Within PBE, As substituting for Te in Pb3S2Te in P-3m1 (1 in 4) (remark: doubtful) is found to have a substitution energy of 1.36 eV.
the wurtzite CdTe (11-20) surface (13.8 Å thick film) was studied in PBE0@PBE, where its electron affinity equals 3.48 eV. Measurements on CdTe (zinc blende, F-43m) find an electron affinity of 4.28 eV (300 K).
WMo2S3Se3 in Cm was studied in LDA (remark: doubtful), where its conduction-band effective mass equals 0.59 m0.
Within HSE06, the tetragonal zircon BiVO4 (110) surface (5.2 Å thick film) is found to have a computed minimum direct band gap of 4.654 eV.
A neutral Se-on-Te antisite in Zr2S2SeTe in P3m1 (24-atom cell) was studied in PBE+D3(BJ), where its density of states N(E) averaged over approximately EF ± 0.4 eV equals 0.443 states/eV per atom.
TiGeSi in C2/c, monoclinic was studied in RPBE, where its density of states N(E) averaged over approximately EF ± 0.2 eV equals 0.375 states/eV per atom.
MoP2 in C2/m was studied in PBEsol, where its enthalpy of formation equals -0.62 eV atom⁻¹.
The point defect Si_Ga (site 2 of 2) in GaAl2As3 in P3m1, trigonal (substituted fraction x = 1/8) was studied in PET-OMat-S (machine-learned potential), where its substitution energy equals 1.01 eV.
Within r2SCAN, Sr3HfTi2O9 in P-3m1, trigonal is found to have an a-axis lattice constant of 5.620 Å and a cell length c of 6.897 Å.
the ZnSnAsSb (11-20) surface in R3m, rhombohedral (4.3 Å thick film) was studied in PBEsol, where its electron affinity equals 4.27 eV.
the AuInSn (11-20) surface in P3m1, trigonal (5.6 Å thick film) was studied in PBE, where its E_vac − EF equals 4.10 eV.
A (001) film of CsI (about 8 Å thick, with Tl for the outermost Cs) was studied in PBE, where its electron affinity equals 2.77 eV.
Al3PAs2 in P3m1, trigonal was studied in RPBE, where its computed max. energy gap near EF equals 1.451 eV and its computed energy of the lowest unoccupied state relative to the highest occupied state equals 1.451 eV.
The neutral point defect In_i in InAlSb2 in P3m1, trigonal (36 atoms per supercell, pure elements as reference) was studied in PET-OMat-S (machine-learned potential), where its ΔEf equals 1.14 eV.
The neutral point defect V_As (site 5 of 5) in Ga5AlPAs5 in Pm, monoclinic (24 atoms per supercell, pure elements as reference) was studied in PBEsol (remark: doubtful: it includes the strain energy of another functional's geometry), where its ΔEf equals 3.26 eV.
The point defect Br_S in WMoSTe3 in P3m1, trigonal (at a (0001) biaxial strain of +2.4% (ordered structure's axes), site fraction 1/4) was studied in rev-vdW-DF2 (remark: doubtful), where its net spin magnetisation per cell equals 0.246 μB and its maximum atom-resolved spin moment equals 0.084 μB.
the θ-Al2Cu (101) surface (7.5 Å thick film) was studied in PBEsol, where its E_surf equals 1.28 J/m^2.
Within r2SCAN, Sb8Se3S9 in Pm, monoclinic is found to have a conduction-band effective mass of 0.44 m0.
Within PBE, the Al4P3As (11-20) surface in R3m, rhombohedral (5.9 Å thick film) is found to have an ionization potential (IP) of 5.49 eV.
NaTh3 in Pm-3m was studied in PET-OMat-S (machine-learned potential), where its incompressibility equals 44 GPa.
Within LDA, an ultrathin sheet of GeSe is found to have an ionization potential (IP) of 4.39 eV.
the ZrMoN2 (11-20) surface in P-6m2, hexagonal (8.9 Å thick film) was studied in PBE (remark: doubtful: it includes the strain energy of another functional's geometry), where its E_surf equals 1.47 J/m^2.
Within r2SCAN, an ultrathin sheet of TiS3 is found to have an ionization potential (IP) of 5.56 eV.
The point defect La_Sr in BaSrNb2O6 in Fm-3m, cubic (substituted fraction x = 1/4) was studied in PBE, where its a-axis lattice constant equals 8.197 Å, its average distance from the impurity site to the 12 nearest atoms equals 2.860 Å and its volume change per atom equals 0.154 %.
Within PBE+D3(BJ), In3Se2S in Cm, monoclinic is found to have a conduction-band effective mass of 0.09 m0.
Within revTPSS, the (10-11) surface of Li2SnN2 in P-3m1 (5.1 Å film) is found to have an electron affinity of 2.63 eV.
the antifluorite Li2Te (111) surface (3.7 Å thick film) was studied in PET-MAD-S 1.6+D3(BJ) (machine-learned potential), where its E_surf equals 0.38 J/m^2.
Ba2CaB2O6 in C2/m, monoclinic was studied in SevenNet-l3i5 (machine-learned potential), where its mean atomic volume equals 14.4 Å³/atom. When Ba2CaB2O6 (C2/m) is measured, the volume is 13.76 Å³/atom (diffraction).
Within LAK, the HfTiO4 (100) surface in P-42_1m, tetragonal (9.5 Å thick film) is found to have an ionization potential (IP) of 8.05 eV.
An ultrathin sheet of NbWMoS6 in Cm, monoclinic (2 monolayers) was studied in PBE+D3(BJ), where its mean nearest-neighbour distance equals 2.409 Å, its vertical height h between the lowest and highest atoms equals 9.058 Å and its average interlayer distance d equals 5.903 Å.
Within PBEsol, the (100) surface of WTiO4 in I-4m2 (3.9 Å film) is found to have a density of states N(E) averaged over approximately EF ± 0.2 eV of 0.479 states/eV per atom.
The neutral point defect V_Se (site 4 of 4) in W3MoSe8 in Imm2, orthorhombic (24-atom supercell) was studied in rVV10, where its average outward movement of the atoms coordinating the defect site equals -0.061 Å and its largest atomic shift in the host crystal equals 0.075 Å.